Formula  Symmetry  System  Functional  Atomic volume [Å^3/atom]  measured
trigonal SnSi3  P3m1, #156  -  GFN1-xTB (tight binding)  24.1  -
tetragonal Mn2Co3Pt3  P-4m2, #115  -  GGA-PBE  13.3  -
B2 cobalt monoaluminide  Pm-3m, #221  -1% isotropic strain within the (001) plane  GGA-PBE  11.5  -
InBGaAl2P5  R3m  -  GGA-PBEsol  19.5  -
trigonal ZrTaAlC  P3m1, #156  -  GGA-PBE  15.8  -
zinc-blende SnGe  -  external pressure of 6 GPa  MS2  26.2  -
trigonal HfSi5C6  P3m1, #156  -  SevenNet-0 (machine-learned potential)  11.3  -
trigonal indium(III) fluoride (InF3)  P-3m1, #164  external pressure of 12 GPa  MACE-MPA-0 (machine-learned potential)  12.1  InF3 (R-3c) at ambient pressure: volume = 15.19 Å³/atom (diffraction)
monoclinic NbTaV2O8  Pm, #6  +0.5% isotropic strain within the (001) plane  MACE-MPA-0 (machine-learned potential)  11.7  -
cadmoselite (cadmium(II) selenide)  -  Cmc21 symmetry before relaxation  GGA-PBEsol  28.1  volume = 28.05 Å³/atom (diffraction)
BaAu4P2  R-3m  -  GGA-PBE  21.5  -
trigonal In2AlN3  P3m1, #156  -  GGA-PBE  14.3  -
B20 nickel monosilicide  -  -0.8% isotropic strain within the (001) plane  GGA-PBE  11.5  unstrained NiSi (Pnma): volume = 12.15 Å³/atom (diffraction)
tetragonal HfNb2N3  I4/mmm, #139  -  GGA-PBEsol  10.8  -
tetragonal YIn4N5  I4/m, #87  -  GGA-PBEsol  12.9  -
rhombohedral GeSi3  R3m, #160  +3% isotropic strain within the (0001) plane  PET-OMat-S (machine-learned potential)  22.2  -